Simulation summary

| crystal | space group | system | theory | remark | result | measured |
|---|---|---|---|---|---|---|
| palladium monotelluride | R3m | - | OFR2 | - | atomic volume 22.2 Å3/atom | PdTe (P63/mmc): volume = 21.17 Å³/atom (diffraction) |
| SrNiAu2 | R3m | - | WC | - | electronic density of states near the Fermi level (within about 0.2 eV) 0.552 states/eV per atom; mean Fermi speed 5.054 10⁵ m/s | - |
| dreyerite (bismuth vanadium tetraoxide) | - | - | DFT-PBEsol | - | atomic volume 14.2 Å3/atom | volume = 14.63 Å³/atom (diffraction) |
| Mg₈Cu₂AlZn | P422 | uniaxial strain ∥ [001]: +0.5% | DFT (r2SCAN) | - | average transverse strain -0.112 % | - |
| Rb2HgTe | Fm-3m | - | DFT-PBEsol | doubtful | effective mass of electrons 0.37 m_0 | - |
| BaIn₂Te₄ | P4/nbm | - | DFT-PBEsol | - | θD from elastic constants 150.2 K | - |
| Sn2Zn2S2TeSe | Pm | - | rev-vdW-DF2 | - | formation enthalpy -0.47 eV/atom | - |
| TiCu3 | Pm-3m | - | DFT (r2SCAN) | - | electronic density of states near the Fermi level (within about 0.4 eV) 1.078 states/eV per atom; spin polarisation of the electronic states near the Fermi level 32.39 %; highest Γ-point phonon frequency of the simulation cell 248.2 cm-1; highest spin magnetic moment among all atomic sites 0.967 Bohr magnetons | - |
| Ti₆SeO₅ | P-62m | - | BEEF-vdW | - | atomic volume 11.2 Å3/atom | - |
| ScAs₃Se₄Te₂ | Cm | - | DFT (LDA) | doubtful: the gap is so narrow that the bands may be inverted | harmonic mean of the directional hole effective masses 0.328 m_0 | - |
| NbCoNiAl | F-43m | at p = 1.5 GPa | DFT (r2SCAN) | without LO-TO splitting | maximum zone-center phonon frequency (no LO-TO splitting) 314 cm-1 | - |
| Li₂B₂ZrO₆ | R-3m | - | MACE-MPA-0 (machine-learned potential) | without LO-TO splitting | maximum zone-center phonon frequency (no LO-TO splitting) 1179 cm-1 | - |
| Cu₂ZnGeS₃Te | Cm | - | r²SCAN0 | - | atomic volume 20.4 Å3/atom | - |
| chalcopyrite cadmium silicon diarsenide | - | under biaxial strain of +2% in the (100) plane | mBEEF | - | atomic volume 24.4 Å3/atom | - |
| Mg3Cu2Zn | Cmmm | - | PET-OMat-S (machine-learned potential) | - | incompressibility 62 GPa | - |
| FrAsN2 | Fd-3m | - | DFT-PBEsol | - | frequency of the lowest Γ-point optical mode (negative values denote imaginary frequencies) -228.4 cm-1 | - |